Calculated properties

According to SevenNet-0 (machine-learned potential), trigonal Ga$_4$B$_2$As$_5$Sb (space group P3m1, trigonal) (remark: without LO-TO splitting) has a top zone-centre optical mode of 570 1/cm.
According to rVV10, rhombohedral Sn$_2$WS$_6$ (space group R$\bar{3}$, rhombohedral) (remark: without LO-TO splitting) has a top zone-centre optical mode of 350 1/cm.
At the PET-MAD-S 1.6+D3(BJ) (machine-learned potential) level, carbon dioxide-III (+1.5% biaxial strain in the (010) plane) (remark: without LO-TO splitting) shows a top zone-centre optical mode of 2304 1/cm. Measurements on CO2 (alpha-CO2 (cubic), Pa-3) find a highest zone-centre phonon of 2344 cm⁻¹ (film, 65 K, infrared transmission spectroscopy).
At the DFT (LDA) level, wurtzite lithium bromide (space group P6$_3$mc, hexagonal) (at 4.5 GPa) (remark: without LO-TO splitting) shows a top zone-centre optical mode of 422 1/cm. Experiment gives LiBr (Fm-3m) a highest zone-centre phonon of 171 cm⁻¹ (film, 295 K, far-infrared transmission minimum).
At the DFT-PBEsol level, orthorhombic Ag$_3$RuLa$_4$ (space group Pmm2, orthorhombic) (remark: without LO-TO splitting) shows a top zone-centre optical mode of 144 1/cm.
At the DFT-PBEsol level, hexagonal Sn$_8$Ir (space group P$\bar{6}$2m, hexagonal) (remark: without LO-TO splitting) shows a top zone-centre optical mode of 154 1/cm.
According to SevenNet-0 (machine-learned potential), tetragonal PtBa$_2$KO$_6$ (space group P4/mmm, tetragonal) (remark: without LO-TO splitting) has a top zone-centre optical mode of 724 1/cm.
According to r²SCAN+D3(BJ), monoclinic P$_4$SO$_6$ (space group P2$_1$/c, monoclinic) (remark: without LO-TO splitting) has a top zone-centre optical mode of 975 1/cm.